Computed values

Formula  Space group  System  Method  Remark  Result  expt.
Nb5Cr4Fe  P4/mmm  (101) surface, 12.0 Å thick  r²SCAN+rVV10  -  near-Fermi-level density of states (DOS, window half-width ≈ 0.2 eV) 0.816 states/eV per atom; near-E_F spin polarization -22.53 %; maximum local spin moment 3.514 Bohr magnetons  -
CuBiO3  P2_1/c  (001) surface, 12.6 Å thick  HISS  -  valence band maximum below the vacuum level 6.75 eV  -
K2NiF4-type Ca2SiO4  I4/mmm  -  PBEsol  -  lattice parameter along the a axis 3.565 Å; lattice constant c 11.58 Å  a = 3.564, c = 11.66 Å (powder)
In2GeSTe2  I4mm  (110) surface, 5.9 Å thick  r²SCAN+SOC  doubtful: it includes the strain energy of another functional's geometry  E_surf 0.12 J/m^2  -
Cs2TeI6  Fm-3m  neutral I monovacancy, supercell size: 36 atoms  r²SCAN  -  total magnetization of the cell 1 Bohr magnetons; maximum local spin moment 0.384 Bohr magnetons  -
Zr3CoAl3Sn2  P31m  neutral Al vacancy, 27-atom cell  LDA  doubtful: the cells may be in different spin or electronic states, so their differences needn't come from the stated change  near-Fermi-level density of states (DOS, window half-width ≈ 0.4 eV) 0.702 states/eV per atom  -
Ag5Al  Cmmm  neutral Ag monovacancy (site 3 of 3), 36-site supercell, μ_Ag at the Ag-rich limit  HSE06  doubtful: it includes the strain energy of another functional's geometry  formation enthalpy 0.78 eV  -
Hf3Ti2S4Se6  -  Nb-for-Ti substitution (next to 1 S and 5 Se) in a sheet, 1 of 4 replaced  PBEsol  -  calculated ε(lowest unoccupied) − ε(highest occupied) 0.000 eV  -
Cu3AsSe4  P-43m  Sb-for-As substitution, 1 of 8 replaced  PET-OMAD-S (machine-learned potential)  -  substitution energy -0.25 eV  -
Li2TiN2  P-3m1  neutral H at an interstitial site, supercell size: 45 atoms  mBJ  -  total magnetization of the cell 1 Bohr magnetons; maximum local spin moment 0.321 Bohr magnetons  -
IrAg2Zn5  C2/m  neutral Ir monovacancy, supercell size: 32 atoms  r²SCAN  -  avg. 1NN radial relaxation around the defect (+ outward, − inward) -0.018 Å; largest displacement of a host atom 0.141 Å  -
ThSi2-type YSi2  I41/amd  Zr substituting for Y, 1 in 10  r²SCAN  -  near-Fermi-level density of states (DOS, window half-width ≈ 0.4 eV) 0.406 states/eV per atom  -
LaAu2ZnGa2  P-3m1  (11-20) surface, 6.6 Å film  HSE06  -  work function 3.96 eV  -
RuCu2Al6  P-3m1  (0001) surface, 10.2 Å film  r²SCAN+SOC  -  work function 4.05 eV  -
Au2Sn3  R-3c  (10-11) surface, 11.7 Å thick  HISS  -  near-Fermi-level density of states (DOS, window half-width ≈ 0.2 eV) 0.386 states/eV per atom  -
Ti2TaRu3  Cmmm  (010) surface, 19.5 Å thick  PBEsol  -  calculated E_g 0.00 eV  -
delafossite YCuO2  R-3m  Ba-for-Y substitution, 1 of 7 replaced  GAM  -  total magnetization of the cell 1 Bohr magnetons; maximum local spin moment 0.096 Bohr magnetons  -
WMoSSe3  P2_1/m  nanosheet, number of layers: 1  optB86b-vdW  doubtful  valence band maximum below the vacuum level 5.68 eV  -
double perovskite Ca2FeOsO6  P21/c  (010) surface, 8.3 Å film  r²SCAN  doubtful: the run may have ended in a false, metastable or unconverged electronic or spin state  magnetic moment per atom 0.78 μB per atom  -
Cd2HgSe2Te  Imm2  (010) surface, 11.1 Å thick  Stillinger-Weber (force field)  -  E_surf 0.63 J/m^2  -
In3As2Sb  P6_3mc  neutral Sb monovacancy, supercell size: 36 atoms  SCAN0  doubtful  calculated ε(lowest unoccupied) − ε(highest occupied) 0.000 eV; total magnetization of the cell 0.500 Bohr magnetons; maximum local spin moment 0.031 Bohr magnetons  -
BiSb5SeTe8  P1  -  HSE06+D3  -  calculated maximum bandgap in the neighbourhood of the Fermi energy 0.607 eV; calculated ε(lowest unoccupied) − ε(highest occupied) 0.607 eV  -
Na2TlAs  P21/m  (010) surface, 6.8 Å film  PBEsol  -  calculated lowest direct band-gap energy E_dir 0.720 eV  -
VWAl  P3m1  -  vdW-DF-C09  -  calculated E_g 0.00 eV  -